{"compound": "Hf₆NO", "space_group": "#163", "system": "P-on-N substitution (P_{N}), 1 in every 4 substituted", "method": "r2SCAN meta-GGA", "density of electronic states g(E) within roughly 0.4 eV on either side of the Fermi level [states/eV per atom]": 0.505}
{"compound": "IrZn₂Ge(0001)", "space_group": "#194", "system": "12.3 Å thick film", "method": "HISS", "computed band gap Eg [eV]": 0.00}
{"compound": "ScPdNi₂", "space_group": "#123", "method": "DFT (PBEsol)", "remark": "doubtful: the average over energy may be far from the value at the Fermi level itself, and can even change the other way", "spin polarisation near the Fermi level [%]": -22.99}
{"compound": "Ga₇P₃As₄", "space_group": "#44", "system": "neutral vacancy on the As sublattice (V_{As}) (site 2 of 4), supercell of 28 atoms", "method": "DFT (PBEsol)", "computed E_gap (HOMO-LUMO) [eV]": 0.000}
{"compound": "RhCo₆Pt", "space_group": "#123", "system": "Cu-on-Pt substitution (Cu_{Pt}), 1 in every 4 substituted", "method": "BEEF-vdW", "density of electronic states g(E) within roughly 0.4 eV on either side of the Fermi level [states/eV per atom]": 1.188, "spin polarisation near the Fermi level [%]": -56.01, "cell spin magnetic moment [Bohr magnetons]": 45.18, "highest spin moment of any atom [Bohr magnetons]": 1.742}
{"compound": "Mg2Cd2S3Se", "space_group": "Cm", "system": "neutral Mg vacancy (next to 4 S), 32-atom cell", "method": "TPSSh", "computed widest DOS gap near the Fermi level EF [eV]": 1.782, "computed E_gap (HOMO-LUMO) [eV]": 0.000, "cell spin magnetic moment [Bohr magnetons]": 2, "highest spin moment of any atom [Bohr magnetons]": 0.349}
{"compound": "SrAg₂Bi₂(100)", "space_group": "#129", "system": "4.7 Å thick film", "method": "HSE06 hybrid DFT", "remark": "doubtful: it includes the strain energy of another functional's geometry", "E_surf [J m⁻²]": 0.48}
{"compound": "AuSnSb₂", "space_group": "#122", "system": "neutral vacancy on the Sb sublattice (V_{Sb}), supercell of 32 atoms", "method": "r2SCAN meta-GGA", "density of electronic states g(E) within roughly 0.4 eV on either side of the Fermi level [states/eV per atom]": 0.487}
{"compound": "WCo₈", "space_group": "#139", "method": "HSE06 hybrid DFT", "density of electronic states g(E) within roughly 0.2 eV on either side of the Fermi level [states/eV per atom]": 0.457, "spin polarisation near the Fermi level [%]": -2.61, "highest spin moment of any atom [Bohr magnetons]": 1.799}
{"compound": "chalcopyrite-type zinc silicon phosphide", "system": "Pt-on-Zn substitution (Pt_{Zn}), doped with 25% platinum", "method": "WC", "remark": "doubtful", "cell spin magnetic moment [Bohr magnetons]": 0.270, "highest spin moment of any atom [Bohr magnetons]": 0.071}
{"compound": "MoVTe₄", "space_group": "#8", "system": "atomically thin sheet, 2 layers thick", "method": "HSE06+D3(BJ)", "remark": "doubtful", "work function Φ [eV]": 5.01}
{"compound": "BaAg₂SiSe₂Te₂", "space_group": "#42", "method": "rMS-RPBEl", "hole effective mass mh* harmonically averaged over directions [m₀]": 0.402}
{"compound": "Fe₃CoNi₈", "space_group": "#65", "system": "neutral Fe antisite on the Ni site (Fe_{Ni}) (site 1 of 3), supercell of 24 atoms", "method": "r2SCAN meta-GGA", "mean outward NN displacement Δr around the defect [angstrom]": 0.012, "maximum host-atom displacement [angstrom]": 0.024}
{"compound": "full-Heusler TiNi₂Sn(110)", "system": "4.3 Å thick film", "method": "HSE12s+SOC", "work function Φ [eV]": 4.40}
{"compound": "Sb2SnSe5", "space_group": "P1", "system": "neutral Se vacancy (site 1 of 5), 32-atom cell, from the pure elements", "method": "HSE06+D3(BJ)", "remark": "doubtful: it includes the strain energy of another functional's geometry", "formation enthalpy [eV]": 1.47}
{"compound": "Ba₂IrPdIn₄", "space_group": "#38", "method": "rev-vdW-DF2", "remark": "doubtful: it includes the strain energy of another functional's geometry", "E_f [eV atom⁻¹]": -0.45}
{"compound": "Na3LiWO5", "space_group": "P-1", "system": "(001) surface, 14.1 Å film", "method": "DFT (PBEsol)", "E_surf [J m⁻²]": 0.52}
{"compound": "NaAlSe2", "space_group": "C2/m", "method": "DFT (PBEsol)", "remark": "doubtful", "hole effective mass mh* harmonically averaged over directions [m₀]": 0.550}
{"compound": "LiTi3O6", "space_group": "R3", "system": "neutral Ti vacancy (site 2 of 3), 40-atom cell", "method": "HSE06 hybrid DFT", "cell spin magnetic moment [Bohr magnetons]": 0.000, "highest spin moment of any atom [Bohr magnetons]": 0.000}
{"compound": "zircon (ZrSiO₄)", "system": "Rh-on-Si substitution (Rh_{Si}), doped with 12.5% rhodium", "method": "DFT (PBEsol)", "cell spin magnetic moment [Bohr magnetons]": 1, "highest spin moment of any atom [Bohr magnetons]": 0.464}
{"compound": "La₃ZrO", "space_group": "#221", "system": "neutral vacancy on the O sublattice (V_{O}), supercell of 40 atoms", "method": "r2SCAN meta-GGA", "density of electronic states g(E) within roughly 0.4 eV on either side of the Fermi level [states/eV per atom]": 1.056}
{"compound": "Sc6Ir5Pt", "space_group": "Cmmm", "system": "neutral Ir vacancy (site 2 of 3), 36-atom cell, from the pure elements", "method": "DFT (PBEsol)", "formation enthalpy [eV]": 1.91}
{"compound": "Pb₂AsI", "space_group": "#160", "system": "Sn-on-As substitution (Sn_{As}), 1 in every 7 substituted", "method": "AM05", "density of electronic states g(E) within roughly 0.4 eV on either side of the Fermi level [states/eV per atom]": 0.146}
{"compound": "Ca₂Rh₃NiGa₄", "space_group": "#115", "system": "neutral Rh antisite on the Ga site (Rh_{Ga}) (site 3 of 3), supercell of 30 atoms", "method": "r2SCAN+SOC", "density of electronic states g(E) within roughly 0.4 eV on either side of the Fermi level [states/eV per atom]": 0.470}
{"compound": "La₃Co(001)", "space_group": "#62", "system": "16.2 Å thick film", "method": "r2SCAN meta-GGA", "density of electronic states g(E) within roughly 0.2 eV on either side of the Fermi level [states/eV per atom]": 1.128}
{"compound": "InGa₅AlAs₇", "space_group": "#160", "system": "neutral vacancy on the As sublattice (V_{As}) (site 1 of 7), supercell of 42 atoms", "method": "r2SCAN meta-GGA", "remark": "doubtful: the cells may differ in a second way, such as a distortion that only some of them made, so their differences needn't come from the stated change", "mean outward NN displacement Δr around the defect [angstrom]": -0.236, "maximum host-atom displacement [angstrom]": 0.461}
{"compound": "CaMg₄Rh", "space_group": "#51", "method": "LAK", "density of electronic states g(E) within roughly 0.4 eV on either side of the Fermi level [states/eV per atom]": 0.495}
{"compound": "Ca₄IrO₆", "space_group": "#167", "method": "r2SCAN meta-GGA", "length of lattice vector a [angstrom]": 9.345, "c-axis length [angstrom]": 11.19, "experiment": "a = 9.303, c = 11.086 Å (rhombohedral K4CdCl6-type, single crystal, hexagonal setting, single-crystal X-ray diffraction)"}
{"compound": "LaFeO₃ (lanthanum ferrite)", "space_group": "#167", "system": "(112̄0) slab, 8.2 Å thick film", "method": "DFT (PBEsol)", "work function Φ [eV]": 4.30}
{"compound": "HfI₃ (hafnium triiodide)", "space_group": "#162", "method": "vdW-DF3-opt1", "computed widest DOS gap near the Fermi level EF [eV]": 0.611, "computed E_gap (HOMO-LUMO) [eV]": 0.000}
{"compound": "Cu₆Zn₅Ge", "space_group": "#10", "method": "PET-OMat-S (machine-learned potential)", "bulk modulus [GPa]": 105}
{"compound": "Mg₄Au₂Zn", "space_group": "#166", "system": "neutral Au antisite on the Mg site (Au_{Mg}) (11-fold site), 28-atom supercell, elemental reference states", "method": "SevenNet-l3i5 (machine-learned potential)", "formation enthalpy [eV]": 0.11}